Sb$_2$O$_5$ (space group Fdd2, no. 43)
functional: r2SCAN
volume: 12 Å3/atom
expt.: Sb2O5 (C2/c): volume 11.37 Å³/atom (diffraction)

tetragonal Li8GdAg (space group P4mm)
functional: r2SCAN
volume: 22 Å3/atom

Bi2CuO2Br3 (space group P-42m)
functional: vdW-DF3-opt2
density: 7.31 g/cm3
decomposition energy ΔE$_d$ (compound minus competing phases): 17 meV per atom

NaMnSi2O6 (space group C2/c)
functional: r2SCAN+U
volume: 11 Å3/atom
expt.: volume 10.60 Å³/atom (diffraction)

AlSCl (space group Iba2, no. 45)
functional: HSE06
calculated min. direct gap: 5.68 eV

LaNi2P2 (space group I4/mmm)
functional: r2SCAN
volume: 16 Å3/atom
expt.: volume 15.47 Å³/atom (diffraction)

CoFe$_2$ (space group I4/mmm, no. 139), double counting: fixed, kelvin: 1200
functional: PBEsol+DMFT at 1200 K with a fixed double counting, paramagnetic
band gap of the paramagnetic state from DMFT: 0.0 eV
largest screened local moment along one axis from paramagnetic DMFT: 2.1 μB
max. local √⟨m_z²⟩ (DMFT): 2.45 μB

TiCoAc$_2$O$_6$ (space group Fm$\bar{3}$m, no. 225)
functional: r2SCAN+U
maximum on-site magnetic moment: 2.58 μB
magnetization: 0.00 T
FM stabilisation energy against the most favourable competing order: -7 meV per magnetic atom

LaCO (space group C2/m, no. 12)
functional: r2SCAN
density: 5.34 g/cm3
decomposition energy ΔE$_d$ (compound minus competing phases): 27 meV per atom
atomization energy per atom: 6.92 eV/atom

RhO3 (space group R-3c)
functional: r2SCAN
heat of formation: -0.3 eV/atom

orthorhombic BeSiN$_2$ (space group Pna2$_1$, no. 33)
functional: AFQMC on cohesion (with the RPA's size correction)
auxiliary-field QMC cohesive energy E$_{coh}$: 5.92 eV/atom
relative correlation contribution to the cohesive energy: 33 %

Al$_2$PuTh$_2$ (space group P4/mbm, no. 127)
functional: PBE
maximum on-site magnetic moment: 5.20 μB
magnetization: 0.00 T
abs(P(E$_F$)): 0.0 %
FM stabilisation energy against the most favourable competing order: -31 meV per magnetic atom

SnVTi (space group P$\bar{3}$m1, no. 164)
functional: PBE
total magnetic moment per atom: 0.0 Bohr magnetons per atom

BeCs$_2$SiS$_4$ (space group F222, no. 22)
functional: PBE
volume: 30 Å3/atom

Fe$_2$B$_2$O$_5$ (space group P$\bar{1}$, no. 2)
functional: HSE06
calculated min. direct gap: 3.68 eV
expt.: band gap 3.6 eV (absorption edge from diffuse reflectance)

BeKH$_3$ (space group Pnma, no. 62)
functional: r2SCAN
heat of formation: -0.3 eV/atom